DFT results

## MgZnSe2 in I-42d
DFT-r2SCAN results
shear modulus: 22 GPa
Young's modulus: 59 GPa

## Hf2ZrIrN in Cmcm
r2SCAN+rVV10 results
shear modulus: 94 GPa
Young's modulus: 245 GPa

## MgHg3Te4 in P-43m
r2SCAN+rVV10 results
magnetic moment: 0.00 μB per atom

## TmCoB in P4/nmm
DFT-r2SCAN results
volume: 14.9 Å³ per atom

## B2CS in I-42d, Be substituting for B
a hydrogen-like model (on r2SCAN+rVV10's band mass) results
remark: a hydrogen-like estimate
defect's acceptor level, above the valence-band top: 0.07 eV
defect's deepest level, from the nearer band edge: 0.07 eV

## LaIr5Si2 in Immm
DFT-r2SCAN results
density: 14.75 g/cm³
energy above competing phases: 50 meV/atom
states at Fermi level: 0.66 per eV per atom

## Nd2MnGaO6 (111) in P21/c
DFT-r2SCAN results
surface energy: 1.16 J/m²

## GaAlN2 in P3m1
HSE06, on the structure from r2SCAN results
electronic permittivity in HSE06: 4.61
measured: Al0.5Ga0.5N (alloy, P63mc): electronic permittivity = 4.4 (film, in the basal plane, infrared ellipsometry)